{"compound": "B1 FeO", "system": "+1% biaxial strain in the (001) plane, other dimensions held", "experiment": "FeO (Fm-3m): ordered moment 4.03 μB (for Fe, for the composition Fe₀.₉₉O, at 8 K, by neutron diffraction, on a powder)", "method": "PBE", "density of electronic states g(E) within roughly 0.2 eV on either side of the Fermi level [states/eV per atom]": 0.647, "mean carrier speed at the Fermi energy [10⁵ m/s]": 3.131, "degree of spin polarisation around E_F [%]": -98.35, "largest single-site spin moment (m_max) [μ_B]": 3.579}